Benchmark for rock-salt MnO (Fm-3m)

Young's modulus. Calculations give 179 GPa with r2SCAN+U and 165 GPa with DFT-r2SCAN. Experiment gives 176 GPa (polycrystal, 298 K).

Thermal expansion at 300 K. Calculations give 11.6 10⁻⁶/K with a learned potential, quasi-harmonic to first order, on a structure that the potential relaxed and DFT didn't. Experiment gives 14.1 10⁻⁶/K (273 to 973 K), 13 10⁻⁶/K, 13.3 10⁻⁶/K (298 K, synchrotron powder XRD) and 13.2 10⁻⁶/K (manganosite, 298 K).

Longitudinal speed of sound. Calculations give 6.85 km/s with r2SCAN+U. Experiment gives 6.828 km/s (rock salt, 303 K, Hill average of single-crystal constants, resonance) and 6.669 km/s (rock salt, single crystal, 296 K, Hill average from single-crystal constants, ultrasonic pulse).